Calculations on ordered Sn0.25Si0.75C (space group P3m1, #156) (+2.25% biaxial strain in the (0001) plane) with LDA yield an energy relative to the unstrained structure of 17.16 meV/atom and an average in-plane stress (tensile positive) of 10.45 GPa.

With PBE, we obtain for Lu5Co19B2C4 (space group P6/mmm) a heat of formation of -0.24 eV atom⁻¹.

Calculations on ordered PbS0.4Se0.6 (space group R-3m, #166) with LDA yield a theoretical minimum direct band gap of 0.206 eV.

With PBEsol, we obtain for TaNbN2 (space group Pmma) a DOS near E_F (about ±0.2 eV) of 0.187 states/eV per atom, a Hill-averaged shear modulus G_H of 221.8 GPa, a Young's modulus (Voigt–Reuss–Hill average) of 550.2 GPa, a ν_VRH of 0.240, a v_L (polycrystal) of 7.351 km s⁻¹ and a transverse acoustic velocity v_T in polycrystalline form of 4.297 km s⁻¹.

Calculations on ordered In0.25Ga0.75P (space group P3m1, #156) with TPSS yield a m_e* of 0.16 m0.

Calculations on Sn3Ge3N8 (space group P-6) (+2% biaxial strain in the (0001) plane) with HSE06@PBE yield a theoretical minimum direct band gap of 1.414 eV.

Calculations on ordered Si0.5Ge0.5 (space group Cm, #8) with GW (G0W0@PBE) yield a theoretical minimum direct band gap of 1.467 eV.

With PBEsol, we obtain for Mn3Sn (space group I4/mmm, #139) a DOS near E_F (about ±0.2 eV) of 0.621 states/eV per atom, a Fermi velocity averaged over the Fermi surface of 2.592 10⁵ m/s, a spin polarisation of the electronic states near the Fermi level of -66.53 % and a maximum atom-resolved spin moment of 2.961 μ_B. In the lab, Mn3Sn (hexagonal, AB-stacked breathing kagome, P63/mmc) shows an ordered moment of 3 μB (for Mn, neutron diffraction).